Calculated properties

CdPb2H6 in I4/mmm, No. 139 | rev-vdW-DF2 | theoretical bandgap energy 0.00 eV
VTiO4 in Pnc2, No. 30, -3% uniaxial strain parallel to [001] | r²SCAN (remark: doubtful: the run may have ended in a false, metastable or unconverged electronic or spin state) | mean lateral strain ε_lat 1.183 %
ordered Sn0.2Si0.8C in R3m, No. 160, at 9 gigapascals | PBE | theoretical Eg (direct) 2.570 eV
ordered Mg0.25Cd0.5Zn0.25Se in Imm2, No. 44 | PET-OMat-S (machine-learned potential) | average volume per atom 27.5 Å³ per atom
brookite titanium(IV) oxide in Pbca, No. 61, +1.6% biaxial strain parallel to (010), zero out-of-plane strain | GFN1-xTB (tight binding) (remark: doubtful) | average electron effective mass 2.94 m0 [lab value: unstrained TiO2 (anatase, I41/amd): electron mass 1 m_e (smallest effective mass, slightly oxygen-deficient)]
Pb2NbZrO6 in Fm-3m | r2SCAN+rVV10 | formation enthalpy -2.46 eV atom⁻¹
ordered Mg0.375Cd0.125Zn0.5O in Pm, No. 6, at 12 gigapascals | PET-OMAD-S+D3(BJ) (machine-learned potential) | average volume per atom 11.2 Å³ per atom
ZnNi7O8 in Amm2, No. 38 | r²SCAN | net magnetization 0.12 Bohr magnetons per atom
AuTe2I in Pmma, No. 51, +1.2% (001) biaxial strain | PBEsol | average volume per atom 30.2 Å³ per atom [lab value: unstrained AuTe2I (Pmma): volume 30.24 Å³/atom (diffraction)]
NaCl-type indium(II) telluride | PBE+D3(BJ) | density of electronic states g(E) within roughly 0.2 eV on either side of the Fermi level 0.471 states/eV per atom | Fermi-surface average of vF 9.833 10⁵ m/s
ordered NiP0.5As0.5 in C2/m, No. 12 | PBE | density of electronic states g(E) within roughly 0.2 eV on either side of the Fermi level 0.438 states/eV per atom
In6ZnSiN8 in Pm, No. 6 | PBEsol (remark: doubtful: the gap is so narrow that the bands may be crossed or inverted) | theoretical Eg (direct) 0.018 eV
Hf3NbN4 in C2/m, +1.2% biaxial strain in the (010) plane | PET-OMat-S (machine-learned potential) | average volume per atom 11.7 Å³ per atom
RhLiRb2Br6 in P-3m1, No. 164 | PBEsol | ρ_calc 4.293 g/cm^3 | avg. NN distance rNN 2.713 Å | unit cell dimension a 7.284 Å | unit cell dimension c 6.398 Å | mean bond length between the Br site and its 2 nearest neighbours 2.575 Å
Hg3SSeTe in P3m1, No. 156, using the Cd3SSeTe cell parameters | PBE | avg. NN distance rNN 2.659 Å | mean bond length between the Hg site and its 4 nearest neighbours 2.712 Å
germanium(IV) oxide in Pccn, No. 56 | r²SCAN | average volume per atom 16.1 Å³ per atom [lab value: GeO2 (P42/mnm): volume 9.22 Å³/atom (diffraction)]